TaNbC2 (space group P-6m2)
functional: PBE
volume: 11.6 Å³ per atom

Pd-Pt-Au compound PdPtAu₂ (space group P-6m2), 1 + 1 superlattice
functional: PBEsol
volume: 15.9 Å³ per atom

yttrium tantalum oxide YTaO₄ (space group P2₁)
functional: PBE
volume: 12.1 Å³ per atom
lab value: YTaO4 (P2/c): volume 12.22 Å³/atom (diffraction)

yttrium tantalum niobium oxide Y₂TaNbO₈ (space group P2), 1 + 1 superlattice
functional: PBEsol
volume: 12.1 Å³ per atom

Li-Mg-Ag compound Li₂MgAg (space group P4/mmm), 1 + 1 superlattice
functional: PBE
volume: 18.0 Å³ per atom

Nb-Mo-Ni compound NbMoNi₆ (space group Pmm2), 1 + 1 superlattice
functional: SCAN
volume: 11.7 Å³ per atom

TiPtSe₂Te₂ (space group P3m1), 1 + 1 superlattice
functional: PBEsol
volume: 23.1 Å³ per atom

Ag-Ni-Sn compound AgNi₂Sn (space group Pmm2)
functional: PBEsol
volume: 14.3 Å³ per atom

Cu-Ga-Sn compound Cu₆GaSn (space group P-6m2), 1 + 1 superlattice
functional: SevenNet-0 (machine-learned potential)
volume: 13.6 Å³ per atom

Al₄SbAsBi₂ (space group P-4m2), 1 + 1 superlattice
functional: MACE-MPA-0 (machine-learned potential)
volume: 29.7 Å³ per atom

Pt₂GeSi (space group Pmc2₁)
functional: PET-OMAD-S (machine-learned potential)
volume: 15.5 Å³ per atom

Pd2NiPtGe4 (space group Pm), 2 + 2 superlattice
functional: MACE-MPA-0 (machine-learned potential)
volume: 15.9 Å³ per atom

platinum nickel silicide PtNiSi (space group F-43m)
functional: LDA
volume: 13.5 Å³ per atom

ZrSnSi₄C₂Ge₄ (space group Pmm2), 1 + 1 superlattice
functional: SevenNet-0 (machine-learned potential)
volume: 19.1 Å³ per atom

ZrTiSi₂N₄O₂ (space group P1), 2 + 2 superlattice
functional: SevenNet-l3i5 (machine-learned potential)
volume: 15.1 Å³ per atom

Cd₂MgZnS₂Se₂ (space group P3m1), 2 + 2 superlattice
functional: MACE-MPA-0 (machine-learned potential)
volume: 25.9 Å³ per atom